Task: estimate the GGA-PBEsol result for TlSnGaF$_6$ [#143] (remark: doubtful).
Answer: lattice constant c 5.432 Å

Q: What does r2SCAN+D3(BJ) give for Nb2Ti2CN [Pm] (on the lattice of Hf2Ti2CN)?
A: The density of states within about 0.2 eV of the Fermi level is 0.480 states/eV per atom.

Q: What does r2SCAN meta-GGA give for V$_3$B$_4$ [#71] (+2% [100] uniaxial strain, lateral dimensions fixed)?
A: The density of states within about 0.2 eV of the Fermi level is 0.389 states/eV per atom, the energy relative to the unstrained cell is 6.762 meV/atom and the uniaxial stress, positive in tension is 12.61 GPa.

Q: What does HSE06 hybrid DFT give for ordered Mo$_{1.5}$W$_{0.5}$N [#25] ([001] axis strained uniaxially by -1%) (remark: without LO-TO splitting)?
A: The top optical phonon is 629 cm⁻¹.

Q: What does vdW-DF-cx give for vacancy-ordered double perovskite Rb$_2$SnCl$_6$ ([001] axis strained uniaxially by -2%)?
A: The calculated band gap is 2.5 eV.
Experiment gives unstrained Rb2SnCl6 (Fm-3m) an optical gap of 4.42 eV (powder, diffuse reflectance).

Task: estimate the r2SCAN meta-GGA result for TiSi$_3$O$_8$ [#12] (remark: doubtful).
Answer: mean lattice thermal conductivity at 300 K 21.87 W/(m K) and mean lattice thermal conductivity at 300 K with a single isotope of each element 22.08 W/(m K)

Q: What does HSE06 hybrid DFT give for BN [#187]?
A: The calculated band gap is 5.7 eV.
Experimentally, it has an optical gap of 6.04 eV (deep-UV cryogenic micro-photoluminescence of the exciton).

Task: estimate the r2SCAN+SOC result for BaAg$_3$In [#107].
Answer: density of states within about 0.2 eV of the Fermi level 0.448 states/eV per atom

Q: What does PET-OMat-S (machine-learned potential) give for NbNi4 [I4/m]?
A: The shear modulus (Hill average) is 68.67 GPa, the Young's modulus (Hill average) is 184.8 GPa, the elastic constant C11 is 276.1 GPa, the elastic constant C12 is 146.8 GPa, the elastic constant C13 is 173.7 GPa and the elastic constant C33 is 259.1 GPa.

Q: What does optB86b-vdW give for ordered TaSi$_{0.5}$Ge$_{1.5}$ [#156]?
A: The density of states within about 0.2 eV of the Fermi level is 0.795 states/eV per atom.

Task: estimate the GGA-PBEsol result for Ga$_2$GeTe$_4$ [#12].
Answer: volume 28 Å³ per atom

Q: What does GGA-PBEsol give for Cd3S2Se [R3m]?
A: The calculated smallest direct gap is 0.651 eV.

Task: estimate the r2SCAN meta-GGA result for CdSiF$_6$ [#148].
Answer: static permittivity 5

Q: What does HSE06 hybrid DFT give for Na3Ca3AsSb2 [P-62m]?
A: The volume is 28 Å³ per atom.

Task: estimate the PET-OMat-S (machine-learned potential) result for α-LaS$_2$.
Answer: volume 23 Å³ per atom
In the lab, LaS2 (Pnma) shows a volume of 22.93 Å³/atom (diffraction).

Task: estimate the MACE-MPA-0 (machine-learned potential) result for Ga3SbN3As [P3m1].
Answer: lowest optical phonon at the zone centre (negative if imaginary) 39.90 cm⁻¹